Simulation summary

r2SCAN gives Rb4Pt2S2TeSe [Cm] a mean atomic volume of 29.5 A^3/atom.
r2SCAN+SOC gives Ta$_{2}$TiCo$_{9}$ [P$\bar{3}$m1, trigonal] ((0001)-plane biaxial strain: +1.5%) a mean atomic volume of 11.7 A^3/atom.
PET-OMat-S (machine-learned potential) gives NiAs-type SnCu a mean atomic volume of 19.4 A^3/atom. When SnCu (P63/mmc) is measured, the volume is 19.33 Å³/atom (diffraction).
PBEsol predicts that SrSn5Te6 [C2/m] has a mean atomic volume of 32.1 A^3/atom.